Computed values

crystal & symmetry & case & method & remark & result & measured \\
\hline
NiGa2Se4 & I-4 & - & WC & - & net magnetization 0.21 Bohr magnetons per atom & - \\
rhombohedral CdZn4S3Te2 & R3m, No. 160 & -1.5% equibiaxial strain in (11-20) & PET-OMAD-S (machine-learned potential) & - & E_strained − E_unstrained 3.392 meV atom⁻¹; average in-plane stress (σxx + σyy)/2 (tensile > 0) -1.530 GPa & - \\
GaAlP2 & P-4m2 & - & MACE-MPA-0 (machine-learned potential) & - & average volume per atom 20.8 Å^3/atom & - \\
triclinic Ba2LaRuO6 & P-1, No. 2 & +0.5% equibiaxial strain in (100) & TPSSh & not the ground state & maximum atom-resolved spin moment 2.068 μB & unstrained Ba2LaRuO6 (P-1): ordered moment 1.96 μB (powder, for Ru, neutron diffraction) \\
orthorhombic AlCu3 & Cmmm, No. 65 & keeping the NiCu3 lattice & DFT-LDA & - & electronic density of states near the Fermi level (within about 0.2 eV) 0.276 states/eV per atom; Fermi-surface average of vF 8.805 10⁵ m/s & - \\
Zr8ZnCdGa2 & P422 & - & r2SCAN meta-GGA & - & ΔEf -0.30 eV atom⁻¹ & - \\
hexagonal NbCoP & P-62m, No. 189 & - & HSE06 hybrid DFT & - & calculated Eg 0.00 eV & - \\
monoclinic Cd5ZnSeS3Te2 & Cm, No. 8 & -3% biaxial strain parallel to (010), zero out-of-plane strain & PET-OMAD-S (machine-learned potential) & without LO-TO splitting & top zone-centre optical mode 320 cm^-1 & - \\
cubic CaCu4Sn & F-43m, No. 216 & - & GGA-PBEsol & - & bulk modulus 103 GPa & - \\
Co2ZrGe2 & I4/mmm & - & HSE03 & - & elastic stiffness constant C33 313.3 GPa; elastic stiffness constant C44 101.2 GPa; Poisson's ratio (Voigt–Reuss–Hill average) 0.265; polycrystalline longitudinal sound velocity 6.174 km s⁻¹; polycrystalline transverse sound velocity 3.492 km s⁻¹; Debye temperature derived from elastic moduli 477.0 K & - \\
monoclinic K2PbI4 & C2/m, No. 12 & keeping the Rb2PbI4 lattice & MACE-MPA-0 (machine-learned potential) & - & min. optical phonon freq. at Γ (imag. as negative) 27.01 cm^-1 & - \\
orthorhombic InGa2P3 & Cmc21, No. 36 & +2.4% equibiaxial strain in (100) & DFT-LDA & - & calculated lowest direct bandgap 0.586 eV & - \\
monoclinic Ca4SOF4 & C2/m, No. 12 & - & r2SCAN meta-GGA & - & average volume per atom 15.5 Å^3/atom & - \\
LaRhP & P63/mmc & - & r2SCAN meta-GGA & - & lattice parameter a 4.119 Å; lattice parameter c 8.429 Å; D_calc 7.314 g/cm3; mean nearest-neighbor separation 2.645 Å & - \\
tetragonal SrZnPt2Sn & I-4m2, No. 119 & - & GGA-PBEsol & - & elastic stiffness constant C33 154.8 GPa; elastic stiffness constant C44 29.60 GPa; direction-averaged ωp 5.634 eV; Drude plasma frequency for light polarized in the basal plane 5.936 eV; unscreened plasma frequency along c 4.975 eV; product of resistivity and electron mean free path, averaged over directions 12.04 10⁻¹⁶ Ω m² & - \\
tetragonal Ba2MgS2Cl2 & I4/mmm, No. 139 & - & rev-vdW-DF2 & - & average volume per atom 28.3 Å^3/atom & - \\
tetragonal AuCu2SbS4 & I-42m, No. 121 & uniaxially strained by -2% along [001] & HSE06 hybrid DFT & doubtful & calculated lowest direct bandgap 0.521 eV & - \\
CuCrO2 & Cmcm & - & DD-r²SCANH & - & maximum atom-resolved spin moment 2.559 μB & CuCrO2 (R-3m): ordered moment 2.8 μB (single crystal, for Cr, 5 K, neutron diffraction) \\
WC-type ZrTe & - & uniaxially strained by +0.75% along [11-20] & GGA-PBEsol & - & min. optical phonon freq. at Γ (imag. as negative) 207.4 cm^-1 & - \\
monoclinic Hf4NbWAl6 & C2/m, No. 12 & - & r2SCAN meta-GGA & - & average volume per atom 17.6 Å^3/atom & - \\
Cs2LiInF6 & P-3m1 & +2.25% shear strain between [11-20] and [0001] & r2SCAN meta-GGA & - & min. optical phonon freq. at Γ (imag. as negative) 44.08 cm^-1 & - \\
MoCuNi2 & I-4m2 & - & BEEF-vdW & - & electronic density of states near the Fermi level (within about 0.2 eV) 1.130 states/eV per atom; Fermi-surface average of vF 2.092 10⁵ m/s & - \\
PbZnSSe & P3m1 & - & GGA-PBEsol & - & Debye temperature derived from elastic moduli 214.1 K & - \\
monoclinic Cd4S2SeTe & C2/m, No. 12 & - & r2SCAN meta-GGA & - & mean bond length between the Cd site and its 6 nearest neighbours 2.843 Å & - \\